Simulation summary

According to PBEsol, Ba2PtPdGa6 [R-3m] has a density of electronic states g(E) within roughly 0.4 eV on either side of the Fermi level of 0.296 states/eV per atom.
At the HSE06 level, ZnSnPSb [Cc] shows a CBM effective mass of 0.06 m₀.
At the v2-sregTM level, a (110)-oriented surface of FePt2Au [P4/mmm] (5.9 Å thick film) shows a density of electronic states g(E) within roughly 0.2 eV on either side of the Fermi level of 0.766 states/eV per atom, a DOS spin polarization near EF of -48.62 % and a largest single-site spin moment (m_max) of 3.273 Bohr magnetons.
According to WC, Mg2C [Fm-3m] has a VRH Poisson's ratio of 0.161, a longitudinal wave velocity of the polycrystalline aggregate of 9.013 km s⁻¹, a transverse wave speed cT in a polycrystalline solid of 5.727 km s⁻¹ and a Debye temperature derived from elastic moduli of 791.3 K.
At the M05 level, CuSiO3 [Pmma] (remark: not the ground state) shows a theoretical occupied-unoccupied gap of 4.191 eV and a largest single-site spin moment (m_max) of 0.719 Bohr magnetons.
According to PBEsol, a slab cut parallel to the (110) plane of EuIn4 (approximately 9 Å thick, with Mg on the outermost In sites) (remark: doubtful) has a density of electronic states g(E) within roughly 0.2 eV on either side of the Fermi level of 0.727 states/eV per atom.
At the PET-OMat-S (machine-learned potential) level, a neutral vacant palladium site (site 1 of 5) in Pd12NiSn3 [P4/mmm] (32-atom supercell, elemental reference states) shows a formation enthalpy of 1.3 eV.
At the HSE06 level, the (11-20) surface of AuCoO2 [R-3m] (12.9 Å film) shows a theoretical band gap of 0.7 eV.
According to HSE06, a (001)-oriented surface of Nb6Mo5Al [Immm] (20.3 Å thick film) has an E_vac − EF of 4.8 eV.
According to HISS+SOC, Li9BiSb2 [Immm] has a theoretical band gap of 0.9 eV.
According to r²SCAN+D3(BJ), substitutional niobium on the hafnium site (site 2 of 3) in Hf3S4Te2 [P3m1] (sublattice concentration 1/12) has a substitution energy E_sub of 2.6 eV.
According to r2SCAN, Sn3Ge2Si7 [Pm] has a lattice parameter a of 7.078 Å, a unit cell dimension b of 4.068 Å and a c of 9.912 Å.
At the PBEsol level, La3Y2GaSe4 [Cm] shows a formation energy from the elements of -1.7 eV per atom.
At the PBEsol level, MnPt4Co5 [P4/m] shows a density of electronic states g(E) within roughly 0.4 eV on either side of the Fermi level of 1.365 states/eV per atom, a DOS spin polarization near EF of -37.18 % and a largest single-site spin moment (m_max) of 3.100 Bohr magnetons.
According to OFR2, Al substituting for Ga in Sc4Ru2GaSn [R-3m] (1 in 4) (remark: doubtful: it includes the strain energy of another functional's geometry) has a substitution energy E_sub of 0.2 eV.
At the vdW-DF3-opt1 level, substitutional palladium on the silver site (site 1 of 4) in Ag4Cu3Al [R3m] (sublattice concentration 1/16) shows a density of electronic states g(E) within roughly 0.4 eV on either side of the Fermi level of 0.284 states/eV per atom.
At the PBEsol+DMFT level, Hf substituting for K in KNbO3 [Pm] (1 in 6) shows a maximum PM-phase persistent d-shell moment of 0.160 Bohr magnetons and a largest instantaneous d-electron local moment of 1.423 Bohr magnetons.
According to BEEF-vdW, Ni2MoGe3 [Pmc21] has a density of electronic states g(E) within roughly 0.4 eV on either side of the Fermi level of 0.332 states/eV per atom.
According to r²SCAN-L, a neutral vacant bismuth site (6-fold site) in Rh3Bi2S2 [R-3m] (28 atoms per supercell) has a density of electronic states g(E) within roughly 0.4 eV on either side of the Fermi level of 0.576 states/eV per atom.
According to HSE06, substitutional nitrogen on the oxygen site (site 3 of 4) in TiSi3O8 [P3] (sublattice concentration 1/24) has a theoretical maximum gap around the Fermi energy of 2.956 eV, a theoretical occupied-unoccupied gap of 1.970 eV, a net spin magnetic moment per cell of 1 Bohr magnetons and a largest single-site spin moment (m_max) of 0.586 Bohr magnetons.
At the vdW-DF-cx level, AgAs2 [P21/c] (remark: doubtful: it includes the strain energy of another functional's geometry) shows a formation energy from the elements of 0.1 eV per atom.
According to r²SCAN+SOC, a (110)-oriented surface of K2ZrF6 [C2/c] (11.3 Å thick film) has an E_vac − E_VBM of 7.5 eV.
At the mBEEF level, a (11-20)-oriented surface of Ba2NiP [R3m] (8.2 Å thick film) shows an E_vac − EF of 2.3 eV.
At the optB88-vdW level, substitutional tin on the bismuth site in LaGaSbBi [P21] (sublattice concentration 1/8) (remark: doubtful: it includes the strain energy of another functional's geometry) shows a substitution energy E_sub of 0.2 eV.
According to PBEsol, Sc2Cu3AgAl6 [P-6m2] has an atomic volume of 16 Å³/atom.
At the DD-r²SCANH level, S substituting for I in Cs2LiCrI6 [P-3m1] (1 in 18) (remark: doubtful) shows a theoretical maximum gap around the Fermi energy of 2.471 eV, a theoretical occupied-unoccupied gap of 2.471 eV, a net spin magnetic moment per cell of 8 Bohr magnetons and a largest single-site spin moment (m_max) of 3.357 Bohr magnetons.
At the r²SCAN+rVV10 level, a neutral K vacancy (site 2 of 2) in K3Ta2FeO9 [P-3m1] (30-atom cell, from the pure elements) (remark: doubtful: it includes the strain energy of another functional's geometry) shows a formation enthalpy of 5.0 eV.
At the r²SCAN+D4 level, a (010)-oriented surface of ordered Cd0.4Hg0.6S0.2Te0.8 [Cm] (9.0 Å thick film) shows a theoretical direct gap Eg,dir of 1.299 eV.
At the r2SCAN level, a neutral vacant oxygen site (site 1 of 4) in Sr2Ta5O9 [P4/mmm] (32 atoms per supercell) shows a density of electronic states g(E) within roughly 0.4 eV on either side of the Fermi level of 0.242 states/eV per atom.
According to GW (G0W0@PBE), antifluorite Li2O has a theoretical band gap of 7.1 eV. Experiment gives Li2O (Fm-3m) a band gap of 8.0 eV.
At the HSE06+D3(BJ) level, Cl substituting for S in Sb4SSeTe4 [R3m] (1 in 4) shows a theoretical occupied-unoccupied gap of 0.000 eV.
According to rev-vdW-DF2, a slab cut parallel to the (100) plane of NbRh5 (~8 Å thick) has a density of electronic states g(E) within roughly 0.2 eV on either side of the Fermi level of 1.379 states/eV per atom.